- In5GaN6 (P31m): PET-OMat-S (machine-learned potential) bulk modulus B 125 GPa
- PtNi3GeSi3 (Pm): MACE-MPA-0 (machine-learned potential) bulk modulus B 158 GPa
- L21 Ni2MnGa: DFT-PBEsol bulk modulus B 181 GPa [experiment: bulk modulus 146 GPa (L2_1)]
- Pt3Ag5 (Pm): SevenNet-0 (machine-learned potential) bulk modulus B 131 GPa
- Ga2AlNAs2 (I-4m2): PET-OMAD-S (machine-learned potential) bulk modulus B 89 GPa
- Si-I: vdW-DF2 bulk modulus B 74 GPa [experiment: bulk modulus 99 GPa (diamond)]
- SrEuMg4Sb4 (P2/m): DFT-PBEsol bulk modulus B 42 GPa
- Mg3In2GeO8 (Cm): SevenNet-0 (machine-learned potential) bulk modulus B 133 GPa
- ZrTaNbVC4 (R3m): DFT-PBEsol bulk modulus B 300 GPa
- LaIn2N3 (P-3m1), on the lattice of LaSc2N3: DFT-PBEsol bulk modulus B 210 GPa
- ordered MgS0.5Se0.5 (P-4m2): AM05 bulk modulus B 52 GPa
- PdCd3 (Pm-3m): CHGNet 0.3.0 (machine-learned potential) bulk modulus B 84 GPa
- MnFePt2 (Pmmm): PET-OMat-S (machine-learned potential) bulk modulus B 266 GPa
- CuGaO2 (R3m): SevenNet-0 (machine-learned potential) bulk modulus B 106 GPa [experiment: CuGaO2 (delafossite, R-3m): bulk modulus 202 GPa (powder)]
- Li3As (Fm-3m): DFT-PBE bulk modulus B 40 GPa
- kesterite Ag2ZnSiSe4: PET-OMat-S (machine-learned potential) bulk modulus B 51 GPa